Simulation summary

CdPt3O6 (space group Cmmm, No. 65) was studied in DFT (r2SCAN), where its average volume per atom equals 11.8 Å³ per atom.
NbVFe (space group Imma, No. 74) (biaxially strained by +1.2% in the (010) plane) was studied in DFT (r2SCAN), where its average volume per atom equals 13.9 Å³ per atom.
BeCd2O3 (space group Imm2, No. 44) (biaxially strained by -1.6% in the (001) plane) was studied in DFT (r2SCAN), where its average volume per atom equals 12.2 Å³ per atom.
Within DFT (PBEsol), Zr5Ga (space group P4/mmm, No. 123) is found to have an average volume per atom of 21.0 Å³ per atom.
HfSn2S5Se (space group Cm, No. 8) (-4.5% axial strain in the [001] direction) was studied in optB88-vdW, where its average volume per atom equals 23.6 Å³ per atom.
Within SCAN, Ga2Sb (space group P6_3/mmc, No. 194) is found to have an average volume per atom of 21.6 Å³ per atom.
LaAuN (space group P4/nmm, No. 129) was studied in DFT (r2SCAN), where its average volume per atom equals 18.4 Å³ per atom.
Within DFT (PBEsol), Pb2GeSn (space group Pmm2) is found to have an average volume per atom of 34.8 Å³ per atom.
Hf2ZnN (space group R-3m) was studied in hybrid DFT (HSE06), where its average volume per atom equals 15.6 Å³ per atom.
Within MACE-MPA-0 (machine-learned potential), ZnGaAlS2O2 (space group C2, No. 5) (biaxially strained by -2% in the (001) plane) is found to have an average volume per atom of 16.3 Å³ per atom.
Ag2O (space group Imma, No. 74) was studied in DFT (r2SCAN), where its average volume per atom equals 16.5 Å³ per atom. In experiments on Ag2O (Pn-3m), the volume is 17.50 Å³/atom (diffraction).
Within DFT (PBEsol), NaAlS2 (space group P-4m2) is found to have an average volume per atom of 22.7 Å³ per atom.
BaSi2 (space group P4332) (+1.2% biaxial strain in the (001) plane) was studied in hybrid DFT (HSE06), where its average volume per atom equals 25.6 Å³ per atom. In the lab, unstrained BaSi2 (P-3m1) shows a volume of 25.20 Å³/atom (diffraction).
Within DFT (PBEsol), Hf5Ga2C3 (space group R-3m, No. 166) is found to have an average volume per atom of 15.2 Å³ per atom.
MgZn2S2Se (space group I-4m2, No. 119) was studied in WC, where its average volume per atom equals 21.8 Å³ per atom.
In2AlN3 (space group P3m1, No. 156) (-0.5% axial strain in the [0001] direction) was studied in SevenNet-0+D3(BJ) (machine-learned potential), where its average volume per atom equals 13.9 Å³ per atom.
Within DFT (PBEsol), rhombohedral Bi (space group R-3m) (-1.6% biaxial strain in the (11-20) plane) is found to have an average volume per atom of 33.7 Å³ per atom. Measurements on unstrained Bi (R-3m) find a volume of 35.38 Å³/atom (diffraction).
Ti3MoAl2 (space group P-3m1, No. 164) was studied in r2SCAN+SOC, where its average volume per atom equals 15.9 Å³ per atom.
Within DFT (PBEsol), AsTe2 (space group C2/m) is found to have an average volume per atom of 27.2 Å³ per atom.
Within HISS, Li2ZnGeTe4 (space group I-4, No. 82) is found to have an average volume per atom of 29.6 Å³ per atom.
Within DFT (PBEsol), CuPN2 (space group I-42d) (+2.25% uniaxial strain along [110]) is found to have an average volume per atom of 9.6 Å³ per atom.
Within HISS, TaNiCu2 (space group P4/mmm, No. 123) is found to have an average volume per atom of 12.9 Å³ per atom.
Within rev-vdW-DF2, ZrTeSeCl2 (space group Cm) is found to have an average volume per atom of 26.9 Å³ per atom.
Within DFT (r2SCAN), ordered Hg0.5Zn0.5Se (space group I-42d, No. 122) (under 4.5 GPa pressure) is found to have an average volume per atom of 24.2 Å³ per atom.
Within DFT (r2SCAN), GaAl5P6 (space group P-4m2, No. 115) (under 2 GPa pressure) is found to have an average volume per atom of 20.0 Å³ per atom.
ordered Ga0.5Al0.5As0.75Sb0.25 (space group C2, No. 5) (biaxially strained by -3% in the (001) plane) was studied in r2SCAN+rVV10, where its average volume per atom equals 23.2 Å³ per atom.
MgMo2O4 (space group Fd-3m) (at 12 GPa) was studied in DFT-LDA, where its average volume per atom equals 10.3 Å³ per atom.
CuIn4AlTe8 (space group P-42m, No. 111) was studied in hybrid DFT (HSE06), where its average volume per atom equals 34.4 Å³ per atom.
Within DFT (PBEsol), Hf3Si2 (space group P4/mbm, No. 127) (biaxially strained by -3% in the (110) plane) is found to have an average volume per atom of 16.9 Å³ per atom.
Within DFT-LDA, AgCu6In (space group P-6m2) is found to have an average volume per atom of 12.8 Å³ per atom.
Within SevenNet-l3i5 (machine-learned potential), CsAgPbF6 (space group P312, No. 149) is found to have an average volume per atom of 23.8 Å³ per atom.
SbS2 (space group C2/m, No. 12) was studied in HSE06+D3(BJ), where its average volume per atom equals 21.6 Å³ per atom.